According to PBEsol, BiSbSe4 (Cmmm, no. 65) has a cell volume per atom of 29.8 Å^3/atom.
According to HSE06, MoSSe (P-6m2) (-0.75% biaxial strain in the (0001) plane) has a calculated bandgap of 1.29 eV. Measurements on MoSSe (P3m1) find a band gap of 1.96 eV (film, 1 layer, 13 K, scanning tunnelling spectroscopy).
At the PBE level, VZn3 (Pm-3m, no. 221) (ε_biax = -4.5% in the (001) plane) shows a crystallographic density Dx of 7.733 g cm⁻³, an average nearest-neighbor distance of 2.582 Å, a minimum first-shell distance around V of 2.582 Å, a d_max from V to its first coordination shell of 2.700 Å and a relative change in the (001) interplanar spacing of 4.017 %.
At the PBEsol level, Sc2Nb2AuCu (Cm) (+1.5% biaxial strain in the (001) plane, other dimensions held) (remark: doubtful: the average over energy may be far from the value at the Fermi level itself, and can even change the other way) shows a near-Fermi-level density of states (DOS, window half-width ≈ 0.2 eV) of 0.664 states/eV per atom.
At the LDA level, Sc2MnS4Cl2 (I4/mmm, no. 139) (+0.75% shear deformation between [110] and [001]) shows a calculated bandgap of 0.00 eV.
At the WC level, a 2D slab of MgBi2Se4 shows a calculated bandgap of 0.94 eV.
According to MACE-MPA-0 (machine-learned potential), YAlO3 (R32, no. 155) has a single-crystal elastic constant C44 of 68.86 GPa, a ν (Hill average) of 0.311, a longitudinal sound speed in the polycrystalline material of 7.678 km/s, a transverse sound velocity vt of the polycrystalline aggregate of 4.024 km/s and an elastic Debye temperature θD of 589.9 K. Measurements on YAlO3 (Pnma) find a longitudinal speed of sound of 8.13 km/s (at room temperature, from the elastic moduli and density). Measurements on YAlO3 (perovskite structure, Pnma) find a transverse speed of sound of 4.57 km/s (polycrystal).
According to r2SCAN, InGaAl2N4 (P-42m, no. 111) has a formation energy from the elements of -0.93 eV per atom.